{"formula": "AlCuIr", "sg": "No. 47", "xc": "DFT (r2SCAN)", "average volume per atom [Å^3/atom]": 15.9}
{"formula": "Cd3Zn3S5Te", "sg": "P3m1", "xc": "PET-OMat-S (machine-learned potential)", "lowest zone-center optical phonon frequency (negative if imaginary) [1/cm]": 21.14}
{"formula": "ordered Ge0.25Si0.75O2", "sg": "No. 71", "case": "external pressure of 8 GPa", "xc": "PBE0@PBE", "computed E_gap [eV]": 7.03}
{"formula": "tetragonal strontium nickel molybdate", "case": "uniaxially strained by +3% along [100], zero transverse strain", "xc": "DFT (r2SCAN)", "remark": "doubtful", "reciprocal of the direction-averaged inverse hole effective mass [mₑ]": 0.686}
{"formula": "MoO3", "case": "sheet, +1% biaxial strain in its plane", "xc": "DFT-PBEsol", "valence band maximum below the vacuum level [eV]": 8.55}
{"formula": "TaHfSe4", "sg": "No. 10", "xc": "PBE+D3(BJ)", "K_0 [GPa]": 42}
{"formula": "bismuth oxyfluoride", "sg": "No. 166", "case": "ε_biax = -1.2% in the (0001) plane", "xc": "DFT-PBEsol", "lowest zone-center optical phonon frequency (negative if imaginary) [1/cm]": 66.85, "one-third of the trace of the high-frequency dielectric tensor": 4.757, "directionally averaged long-wavelength refractive index": 2.181, "birefringence Δn (n_e − n_o)": -0.171, "measured": "unstrained BiOF (zavaritskite, P4/nmm): refractive index = 2.213 (at 589 nm)"}
{"formula": "Bi2InScO6", "sg": "No. 146", "case": "[0001], [11-20] shear strain component = +6.75%", "xc": "DFT (r2SCAN)", "computed direct gap E_g,dir [eV]": 3.613}
{"formula": "ordered AlP0.5As0.5", "sg": "No. 160", "case": "ε_biax = +1.2% in the (0001) plane", "xc": "DFT-PBE", "lattice strain perpendicular to the (0001) planes [%]": -0.584}
{"formula": "SnSi6C7", "sg": "R3m", "case": "-2% biaxial strain in the (11-20) plane", "xc": "DFT-PBE", "reciprocal of the direction-averaged inverse hole effective mass [mₑ]": 0.625, "strain energy E_s [meV per atom]": 14.11, "average in-plane stress (tensile positive) [GPa]": -10.15}
{"formula": "hexagonal chromium disilicide", "case": "uniaxially strained by +2.4% along [0001], zero transverse strain", "xc": "DFT (r2SCAN)", "remark": "without LO-TO splitting", "top zone-centre optical mode [1/cm]": 469, "measured": "CrSi2 (P6222): highest zone-centre phonon = 456 cm⁻¹ (the highest Raman-active mode, at 295 K, by Raman spectroscopy, on a single crystal)"}
{"formula": "rock-salt cadmium sulfide", "xc": "GW (G0W0 from PBE)", "computed E_gap [eV]": 0.98, "measured": "CdS (wurtzite, zincblende): band gap = 2.42 eV (300 K, direct)"}